Calculated properties

Formula, Symmetry, Method, Result, observed
BaHCl2, P2/m, N12, average high-frequency dielectric constant 2.915; static refractive index n(0) averaged over directions 1.707, -
PbGe2SeTe2, P3m1, DFT-HSE06, effective mass of electrons 0.20 m₀, -
Bi2Se2Te, R3m, PET-OMat-S+D3(BJ) (machine-learned potential), atomic volume 30.1 Å3/atom, Bi2Se2Te (R-3m): volume = 29.43 Å³/atom (diffraction)
MgPt6Ag, Fm-3m, DFT-HSE06, lowest zone-center optical phonon frequency (negative if imaginary) 92.53 cm^-1, -